Calculated properties

Crystal, Symmetry, Functional, Cell volume per atom [Å³/atom], experiment
CaRh(OH)Te2, R3m, r²SCAN+rVV10, 19.1, -
ordered Na0.2Li0.8H, R-3m, r2SCAN, 9.2, -
BiCuSI2, P3m1, r²SCAN+rVV10, 30.4, -
ordered Hg0.5Cd0.5TiO3, R3, HSE06, 12.0, -
SiS2, Fdd2, r²SCAN+rVV10, 23.6, SiS2 (I-42d): volume 21.34 Å³/atom (diffraction)
Ga2GeO5, Pnma, HSE06, 12.0, -
HgW7Si14N28, P-6, r2SCAN, 14.0, -
Hf4Ge2N3, P63/mmc, r2SCAN, 14.2, -
Co2RhPd2, I4/mmm, r2SCAN, 13.4, -
Nd2CdTe4, Fd-3m, r2SCAN, 38.0, -
ordered In0.5Al0.5As, R3m, r²SCAN+rVV10, 25.3, -
Cu7MgMo3O16(SO4), Pm, HSE06, 13.4, -